First-principles data

Calculations on orthorhombic BaSrNbZrO6 (Pmmm, No. 47) with MACE-MPA-0 (machine-learned potential) (remark: without LO-TO splitting) yield a highest Γ-point phonon frequency of 621 cm^-1.
With TPSS, we obtain for orthorhombic TaIrSi2 (Pmc2_1, No. 26) a mean atomic volume of 15 Å^3/atom.
Calculations on cubic InTe (indium(II) telluride) (Pm-3m, No. 221) with r²SCAN yield a theoretical band-gap energy of 0.0 eV. Experimentally, InTe (I4/mcm) has a band gap of 0.22 eV (polycrystal, optical absorption).
With GGA-PBEsol, we obtain for rhombohedral CdCl2 (cadmium dichloride) (R-3m, No. 166) a theoretical lowest direct band-gap energy E_dir of 3.488 eV. When it is measured, the band gap is 6.4 eV (single crystal, near-normal-incidence reflectance).
Calculations on cubic dititanium carbide (+1% biaxial strain in the (001) plane) with r²SCAN yield an electronic DOS in a window of about ±0.4 eV centered on the Fermi energy of 0.493 states/eV per atom.
Calculations on trigonal Cd3S2Te (P3m1, No. 156) with GGA-PBE yield a mean atomic volume of 29 Å^3/atom.
With GGA-PBEsol, we obtain for monoclinic Sc2Ta2Al3GaSi4 (C2, No. 5) (-2% biaxial strain in the (001) plane) an electronic DOS in a window of about ±0.4 eV centered on the Fermi energy of 0.651 states/eV per atom.
With PET-OMat-S (machine-learned potential), we obtain for Na2CoSnO4 (C2/m) (-2% biaxial strain in the (001) plane) a strain energy Es of 5.898 meV/atom and an average of the two in-plane principal stresses (tension taken as positive) of -4.184 GPa.